{"compound": "Heusler FeCo2Ga", "system": "(001)-plane biaxial strain: +2.4%, cell clamped out of plane", "method": "mBEEF", "magnetic moment [μB per atom]": 1.3, "lab value": "unstrained FeCo2Ga (Fm-3m): saturation moment per atom = 1.29 μB"}
{"compound": "Ni7Ge", "space_group": "Fm-3m", "method": "PET-OMat-S (machine-learned potential)", "cell volume per atom [Å^3/atom]": 11}
{"compound": "D022 VPt3", "system": "-0.75% uniaxial strain parallel to [110]", "method": "r²SCAN", "magnetic moment [μB per atom]": 0.3, "lab value": "unstrained VPt3 (I4/mmm): saturation moment per atom = 0.025 μB (4.2 K, high-field magnetization to 150 kOe)"}
{"compound": "ThCr2Si2-type LaNi2As2", "system": "+0.75% (001) biaxial strain", "method": "HSE", "frequency of the lowest Γ-point optical mode (negative values denote imaginary frequencies) [cm-1]": 35.47}
{"compound": "cubic Ag3AsSe4", "space_group": "P-43m", "system": "(111)-plane biaxial strain: -2.4%, cell clamped out of plane", "method": "MGGAC", "calculated bandgap energy [eV]": 0.0}
{"compound": "monoclinic Sc2InBN4", "space_group": "Pm", "method": "GGA-PBEsol", "electron effective mass [m_0]": 0.20}
{"compound": "orthorhombic TaTiMo2", "space_group": "Cmmm", "method": "GGA-PBEsol", "resistivity ρ at 300 K [uOhm cm]": 17}
{"compound": "monoclinic HfSn2Se5Te", "space_group": "Cm", "system": "in the HfPt2Se5Te lattice", "method": "rVV10", "N(E) within ~0.2 eV of EF [states/eV per atom]": 0.233}
{"compound": "tetragonal Ti3MoCuNi", "space_group": "I4/mmm", "method": "HSE", "remark": "doubtful: the cell and its end members may not have kept one structure", "mixing enthalpy with respect to P4/mmm Ti3MoCu2 and P4/mmm Ti3MoNi2 [meV atom⁻¹]": 6.468}
{"compound": "RbHI2", "space_group": "I4/mcm", "system": "on the lattice of CsHI2", "method": "sX-LDA", "calculated bandgap energy [eV]": 4.2}
{"compound": "tetragonal CaCoGeSi2", "space_group": "I4mm", "method": "DFT-LDA", "formation energy per atom [eV/atom]": -0.6}
{"compound": "orthorhombic Ti2VPd3Ge3", "space_group": "Amm2", "method": "HSE", "remark": "not the ground state; doubtful", "formation energy per atom [eV/atom]": -0.6}
{"compound": "CdMgSe2", "space_group": "P4/mmm", "system": "on the lattice of CdMgS2", "method": "HSE", "frequency of the lowest Γ-point optical mode (negative values denote imaginary frequencies) [cm-1]": 45.09}
{"compound": "tetragonal Ta2Se", "space_group": "P4/nmm", "system": "+2.4% uniaxial strain parallel to [100]", "method": "r2SCAN+D3(BJ)", "frequency of the lowest Γ-point optical mode (negative values denote imaginary frequencies) [cm-1]": 44.34}
{"compound": "rhombohedral MnCr2SnO6", "space_group": "R3", "method": "MACE-MPA-0 (machine-learned potential)", "remark": "without LO-TO splitting", "highest Γ-point phonon frequency [cm-1]": 634}
{"compound": "rock-salt tin telluride", "space_group": "Fm-3m", "system": "-1% (111) biaxial strain", "method": "HSE", "calculated bandgap energy [eV]": 0.0, "lab value": "unstrained SnTe (NaCl type, Fm-3m): band gap = 0.18 eV (300 K)"}
{"compound": "NaAgS", "space_group": "P4/nmm", "method": "revTPSS", "formation energy per atom [eV/atom]": -0.6}
{"compound": "MgYCu2Si2", "space_group": "P-3m1", "method": "r²SCAN", "N(E) within ~0.2 eV of EF [states/eV per atom]": 0.345, "direction-averaged ωp [eV]": 4.973, "basal-plane Drude plasma energy ħω_p [eV]": 4.759, "Drude plasma energy ħω_p along the c axis [eV]": 5.374, "product of resistivity and electron mean free path, averaged over directions [10⁻¹⁶ Ω m²]": 14.07, "resistivity–mean free path product in the basal plane [10⁻¹⁶ Ω m²]": 15.44}
{"compound": "Ni3In2Ag", "space_group": "P6/mmm", "method": "GGA-PBEsol", "cell volume per atom [Å^3/atom]": 16}
{"compound": "YRh3B2", "space_group": "P6/mmm", "method": "PBEsol+DMFT", "maximum long-time d-shell magnetic moment in the paramagnetic phase [μ_B]": 0.048, "maximum short-time (τ = 0) d-shell moment [μ_B]": 1.247, "quasiparticle mass enhancement 1/Z": 1.064}
{"compound": "monoclinic Mg2C3 (magnesium sesquicarbide)", "space_group": "C2/m", "system": "ε = +3.6% along [001], all other strain components zero", "method": "HSE", "frequency of the lowest Γ-point optical mode (negative values denote imaginary frequencies) [cm-1]": 233.0}
{"compound": "tetragonal Fr2NbSeCl5", "space_group": "I4mm", "method": "HSE", "formation energy per atom [eV/atom]": -1.7}
{"compound": "Li3AgSi2O6", "space_group": "P21", "method": "HSE", "calculated smallest direct gap [eV]": 4.014}
{"compound": "tetragonal Cr3MnAl2", "space_group": "P4mm", "system": "in the Cr3MnGa2 lattice", "method": "r²SCAN", "remark": "without LO-TO splitting", "highest Γ-point phonon frequency [cm-1]": 425}